Calculated properties

Calculations on Mg₃GeC₂N₆ (C2/m) with WC (remark: doubtful: it includes the strain energy of another functional's geometry) yield an energy of mixing ΔE_mix (reference states: MgCN₂ and MgGeN₂, both in space group R3̄m) of 228.0 meV atom⁻¹.
With PET-OMAD-S (machine-learned potential), we obtain for Hg₂Cd₄Se₄TeS (Cm) a G_Hill of 14.03 GPa, a Hill-averaged Young's modulus of 38.44 GPa, a highest Γ-point phonon frequency of the simulation cell of 254.3 1/cm, an energy of mixing ΔE_mix (reference states: Cd₂HgSe₂Te and Cd₂HgSe₂S, both in space group Cm) of 4.322 meV atom⁻¹, a polycrystalline Poisson's ratio ν (Hill average) of 0.370 and a longitudinal sound velocity vl (polycrystalline) of 3.259 km/s.
Calculations on RuLaCa₂Sr (P4/mmm) with vdW-DF yield a DOS within ~0.2 eV of EF of 0.805 states/eV per atom.
With AM05, we obtain for HfAg₃NaS₄ (P4̄3m) a volume of 24.6 Å³ per atom.
Calculations on Si₇C (Amm2) (+3.38% shear strain between [100] and [001]) with r2SCAN yield a frequency of the lowest Γ-point optical mode (negative values denote imaginary frequencies) of 105.4 1/cm.
Calculations on In3AlP3Sb (R3m) (+1.12% shear strain between [0001] and [11-20]) with r2SCAN (remark: without LO-TO splitting) yield a highest-frequency Γ mode without LO–TO splitting of 351 1/cm.
Experiment gives PtGe (Pnma) a volume of 16.14 Å³/atom (diffraction). Calculations on PtGe (P2₁3) with HSE06 yield a volume of 16.2 Å³ per atom.
With r2SCAN+rVV10, we obtain for AlAgAu₅ (P4/mmm) a calculated bandgap energy of 0.00 eV.